Computed values

| crystal | space group | case | functional | remark | result | experiment |
|---|---|---|---|---|---|---|
| InBP2 | R3m | neutral In vacancy, 28-atom cell | PBEsol | - | electronic density of states near the Fermi level (within about 0.4 eV) 0.174 states/eV per atom | - |
| hexagonal boron nitride (BN) | P-6m2 | isolated sheet, 4-layer-thick film | rev-vdW-DF2 | - | energy of cleavage 0.4 J/m2 | - |
| L10 FePt | P4/mmm | - | LDA | - | total magnetic moment per atom 1.6 μB per atom | net moment = 1.7 μB/atom |
| trigonal SnSeTe | P3m1 | - | PBEsol | - | lattice constant a 4.106 Å; lattice constant c 5.529 Å; density 6.693 g/cm3; mean NN distance 2.883 Å; shortest interatomic distance d_min 2.844 Å | - |
| orthorhombic tungsten ditelluride | - | isolated sheet, thickness 1 layer | rev-vdW-DF2 | - | work function 4.6 eV | WTe2 (Pmn21): work function = 4.9 eV ((001) face, laser ARPES) |
| tetragonal BaClBr(100) slab | P4/nmm | 9.9-Å-thick slab | rev-vdW-DF2 | doubtful: it includes the strain energy of another functional's geometry | surface energy γ 0.3 J/m2 | - |
| tetragonal PtPd(100) slab | P4/nmm | 5.5-Å-thick slab | LDA | - | surface energy γ 2.4 J/m2 | - |
| monoclinic Al3GaTiZr3 | Pm | - | MACE-MPA-0 (machine-learned potential) | - | G_VRH 57.34 GPa; polycrystalline Young's modulus (Hill) 146.2 GPa; largest normal-mode wavenumber at the simulation cell's Brillouin-zone center 289.9 1/cm; formation energy referenced to the Pmmm phases of Ti4GaAl3 and Zr4GaAl3 23.39 meV/atom | - |
| rhombohedral Zn4MgO5 | R3m | neutral oxygen vacancy (site 2 of 5), 30-atom cell, chemical potentials of the pure elements | PBE+D4 | doubtful: it includes the strain energy of another functional's geometry | formation energy 4.3 eV | - |
| B2 SiRu | - | - | PBEsol | - | lattice constant a 2.910 Å; density 8.707 g/cm3; mean NN distance 2.520 Å; shortest interatomic distance d_min 2.520 Å | a = 2.9 Å (α, CsCl type), density = 8.5 g/cm³ (β, B2) |
| orthorhombic Ta2HfSi6(001) slab | C222 | 6.6-Å-thick slab | r2SCAN | - | surface energy γ 2.5 J/m2 | - |
| zinc thiogallate (ZnGa2S4) | - | copper-for-zinc substitution in a sheet, site fraction 1/4 | PBE+D3 | - | work function 4.7 eV | - |
| tetragonal Au4Cr | I4/m | - | PBE | - | lattice constant a 6.552 Å; lattice constant c 4.102 Å; density 15.84 g/cm3; mean NN distance 2.890 Å; shortest interatomic distance d_min 2.887 Å | - |
| InScO3 | P3m1 | (11-20) surface, 11.8 Å film | PBEsol | - | surface energy γ 1.3 J/m2 | - |
| orthorhombic ZrHfSi4 | Pmma | - | PBE | - | electronic density of states near the Fermi level (within about 0.4 eV) 0.252 states/eV per atom | - |
| ThCu2Si2 | I4/mmm | (100) surface, 8.2 Å film | r2SCAN+D3(BJ)-ATM | - | surface energy γ 1.9 J/m2 | - |